{"formula": "Pt3SnSeS7", "sg": "P1, no. 1", "case": "P incorporated on the S sublattice (site 2 of 7), 1 of 28 replaced", "xc": "HSE06+D3(BJ)", "calculated widest gap near the Fermi level [eV]": 0.860, "calculated gap between filled and empty levels [eV]": 0.000}
{"formula": "MgZnSn3O8", "sg": "Cm", "xc": "PBE0", "calculated widest gap near the Fermi level [eV]": 4.486, "calculated gap between filled and empty levels [eV]": 4.486}
{"formula": "MgZn7S7Te", "sg": "P1", "xc": "HSE06", "calculated widest gap near the Fermi level [eV]": 2.063, "calculated gap between filled and empty levels [eV]": 2.063}
{"formula": "LiLa2FeO6", "sg": "R-3", "case": "Lu substituting for La, 12.5% Lu", "xc": "DD-RSH-CAM", "remark": "not the ground state", "calculated widest gap near the Fermi level [eV]": 1.873, "calculated gap between filled and empty levels [eV]": 1.873, "net spin moment of the cell [μB]": 12, "largest spin moment on one atom [μB]": 3.449}
{"formula": "BeHgZn2Te4", "sg": "I-4", "case": "neutral Li interstitial, 32-atom cell", "xc": "HSE06", "calculated widest gap near the Fermi level [eV]": 1.590, "calculated gap between filled and empty levels [eV]": 0.000}
{"formula": "YAgSSe", "sg": "R-3m, no. 166", "xc": "PBEsol0", "calculated widest gap near the Fermi level [eV]": 3.002, "calculated gap between filled and empty levels [eV]": 3.002}
{"formula": "Sc2GaAl2N5", "sg": "R3m, no. 160", "xc": "r2SCANh", "calculated widest gap near the Fermi level [eV]": 2.170, "calculated gap between filled and empty levels [eV]": 2.170}
{"formula": "BaTa2O6", "sg": "P4/mmm", "case": "neutral O vacancy (2-fold site), 36-atom cell", "xc": "TASK", "remark": "doubtful: the moment doesn't fit the electron count, so bands are partly filled on this k-mesh", "calculated widest gap near the Fermi level [eV]": 2.396, "calculated gap between filled and empty levels [eV]": 0.000, "expt.": "undoped BaTa2O6 (orthorhombic): band gap = 4.1 eV"}
{"formula": "Ga4Al3P7", "sg": "Imm2, no. 44", "case": "Pb incorporated on the Ga sublattice (site 2 of 2), 1 of 8 replaced", "xc": "r2SCAN+SOC", "calculated widest gap near the Fermi level [eV]": 0.993, "calculated gap between filled and empty levels [eV]": 0.000}
{"formula": "orthorhombic AgCNS", "case": "Co incorporated on the Ag sublattice, 1 of 8 replaced", "xc": "PBEsol", "remark": "doubtful", "calculated widest gap near the Fermi level [eV]": 0.466, "expt.": "AgCNS (C2/c): band gap = 3.4 eV (powder, nanostructure, diffuse reflectance)"}
{"formula": "cubic perovskite RbNiF3", "case": "neutral missing F atom, supercell of 30 atoms", "xc": "r2SCANh", "calculated widest gap near the Fermi level [eV]": 1.158, "net spin moment of the cell [μB]": 1, "largest spin moment on one atom [μB]": 1.773}
{"formula": "MgCd2Hg2S5", "sg": "Imm2, no. 44", "case": "neutral interstitial S, supercell of 30 atoms", "xc": "r2SCAN+D4", "calculated widest gap near the Fermi level [eV]": 0.890, "calculated gap between filled and empty levels [eV]": 0.890}
{"formula": "GaAl5As3Sb3", "sg": "Pmm2, no. 25", "case": "Sn incorporated on the Sb sublattice (site 1 of 3), 1 of 6 replaced", "xc": "PBEsol", "calculated widest gap near the Fermi level [eV]": 0.362, "calculated gap between filled and empty levels [eV]": 0.000}
{"formula": "Be2ZnSe3", "sg": "Cc", "case": "S substituting for Se (site 1 of 3), 1 in 18", "xc": "HSE06", "calculated widest gap near the Fermi level [eV]": 3.591, "calculated gap between filled and empty levels [eV]": 3.591}
{"formula": "Ba4Ta2O9", "sg": "P63/m, no. 176", "case": "Sn incorporated on the Ta sublattice, 1 of 4 replaced", "xc": "HSE06", "calculated widest gap near the Fermi level [eV]": 4.856, "calculated gap between filled and empty levels [eV]": 0.297, "net spin moment of the cell [μB]": 1, "largest spin moment on one atom [μB]": 0.209}
{"formula": "KRhO2", "sg": "R-3m, no. 166", "xc": "HSE06", "calculated widest gap near the Fermi level [eV]": 3.255, "calculated gap between filled and empty levels [eV]": 3.255}